crystal, space group, case, theory, remark, calculated smallest direct gap [eV], experiment
GaAl5PAs5, #156, biaxially strained by +2.4% in the (0001) plane, optB86b-vdW, -, 0.977, -
Hf3ZrSe8, P-3m1, at 2 GPa, HSE06 hybrid DFT, -, 1.663, -
SnZrSiGeO7, #1, -, HSE06 hybrid DFT, -, 4.187, -
Pb4SeTe3, #47, -, HSE06 hybrid DFT, -, 0.759, -
InGaPSb, #156, -, HSE06 hybrid DFT, -, 0.579, -
ZnPb3S3Se, #160, -, HISS, doubtful: it relaxed to a cell whose proportions differ from the given one's by over 8%, 1.393, -
HfW2O8 (hafnium tungstate), #164, -, r2SCAN+D3(BJ)-ATM+SOC, -, 4.106, -
Sr3PbS4, #47, -, rev-vdW-DF2, -, 2.289, -
chalcopyrite copper aluminum ditelluride, -, biaxially strained by +3% in the (100) plane, TASK, -, 2.165, unstrained CuAlTe2 (I-42d): band gap = 2.06 eV (approximate)
RbLiSeO4, #216, lattice parameters set to CsLiSeO4 values, DSH, -, 9.121, -
Al3PAs2, #119, biaxially strained by -0.8% in the (110) plane, PBEsol0, -, 3.130, -
BaZrF6, Cmme, -1.5% biaxial strain in the (001) plane, DFT (PBEsol), -, 6.580, -
LaHI2, R3m, -, HSE06+D3, -, 4.132, -
Rb2BaCd2O4, #12, lattice parameters set to Cs2BaCd2O4 values, r2SCAN+rVV10, -, 1.718, -
ZnZrO3 (zinc zirconate), #62, -, HSE03, -, 4.596, -
t-lanthanum niobate, -, [001] axis strained uniaxially by +3%, evGW0@PBEsol, -, 6.697, "unstrained LaNbO4 (monoclinic fergusonite, C2/c): band gap = 4.35 eV (powder, UV-vis diffuse reflectance)"